First-principles data

Within HSE06@PBE, SnSiC2 (space group R3m) is found to have a calculated minimum direct band gap of 3.051 eV.
MgSiN2 (magnesium silicon nitride) (space group R3m) was studied in LDA, where its calculated minimum direct band gap equals 1.823 eV. Experiment gives MgSiN2 (Pna21) a smallest direct gap of 6.35 eV (film, optical transmittance).
AlSc4YN6 (space group Cm) was studied in HSE03, where its calculated minimum direct band gap equals 1.262 eV.
willemite-II silicon nitride (space group I-43d) (uniaxially strained by +0.8% along [001]) was studied in HSE06@PBE, where its calculated minimum direct band gap equals 5.660 eV. Experimentally, unstrained Si3N4 (γ, spinel, Fd-3m) has a band gap of 5.05 eV.